ilmenite BiNaO₃; BLYP; ΔHf -1.17 eV atom⁻¹
m-GaTe; PET-MAD (a learned potential that was trained on r²SCAN), at its own relaxed structure and not DFT's; ΔHf -0.46 eV atom⁻¹; vs measured: formation enthalpy -78.8 kJ/mol (298 K, calorimetry)
strontianite (SrCO3) (Pnma); r2SCAN; ΔHf -2.46 eV atom⁻¹; vs measured: formation enthalpy -290 kcal/mol, or -2.52 eV/atom (298 K)
A15 Mo3Ga (Pm-3n); MACE-MPA-0 (a learned potential that was trained on PBE), at its own relaxed structure and not DFT's; ΔHf -0.17 eV atom⁻¹; vs measured: formation enthalpy -66.4 kJ/mol (powder, high-temperature direct synthesis calorimetry)
YbKSiS₄ (P2₁); rev-vdW-DF2; ΔHf -1.32 eV atom⁻¹
Ga₃CuK₂Se₆ (C2/c); vdW-DF3-opt2; ΔHf -0.79 eV atom⁻¹
B2 YRh (Pm-3m); PBE0; ΔHf -1.04 eV atom⁻¹; vs measured: formation enthalpy -152 kJ/mol
layered CoLiO₂ (R-3m); B3LYP; ΔHf -1.84 eV atom⁻¹; vs measured: formation enthalpy -679.6 kJ/mol (powder, 300 K)
beta-MoMgO₄ (C2/m); HSE06+D3 (remark: D3 may have made this false); ΔHf -2.31 eV atom⁻¹; vs measured: formation enthalpy -1400.1 kJ/mol (298 K)
CdSiO3 (P21/c); PBE; ΔHf -2.11 eV atom⁻¹; vs measured: formation enthalpy -1189 kJ/mol, or -2.465 eV/atom (monoclinic, 298 K)
CoB (Pnma); MS2; ΔHf -0.20 eV atom⁻¹
Bi₃O₄Cl (C2/c); revPBE; ΔHf -1.12 eV atom⁻¹
AlSb (F-43m); rev-vdW-DF2; ΔHf -0.18 eV atom⁻¹; vs measured: formation enthalpy -50.2 kJ/mol (zincblende, 300 K)
LiMnPO4 (Pnma); HSEsol; ΔHf -2.46 eV atom⁻¹
FeSi-type ReSi; vdW-DF-cx; ΔHf -0.30 eV atom⁻¹; vs measured: formation enthalpy -52.7 kJ/mol (298 K)
NiSO₄·H₂O (C2/c); r²SCAN+D4; ΔHf -1.36 eV atom⁻¹
Ag5SbS4 (Cmc21); rVV10; ΔHf -0.12 eV atom⁻¹
Tl₂Te₃ (Cc); vdW-DF2; ΔHf -0.20 eV atom⁻¹; vs measured: Tl2Te3 (C2/c): formation enthalpy -90.2 kJ/mol (at 298 K, by electromotive force measurements)
almandine (Al₂Fe₃Si₃O₁₂); r²SCAN+D4; ΔHf -2.62 eV atom⁻¹; vs measured: formation enthalpy -5263.6 kJ/mol (almandine, 298.15 K)
CdEuGeSe₄ (Ama2); vdW-DF2; ΔHf -0.87 eV atom⁻¹
In₅CoCe (P4/mmm); PBE0; ΔHf -0.35 eV atom⁻¹
CuF (F-43m); vdW-DF2; ΔHf -1.16 eV atom⁻¹
Bi12SiO20 (I23); PBEsol; ΔHf -1.42 eV atom⁻¹
Hg₃AsS₄Br (P6₃mc); LDA; ΔHf -0.24 eV atom⁻¹